Calculated properties

Crystal  Symmetry  Method  Result  lab value
CsGdHgSe3  Cmcm  PBE+D3  spin moment of Gd 6.88 μB  -
LiAlO2  P41212  r2SCAN0  formation energy -3.01 eV per atom  formation enthalpy = -1190 kJ/mol (298 K, Kubaschewski's thermochemical tables)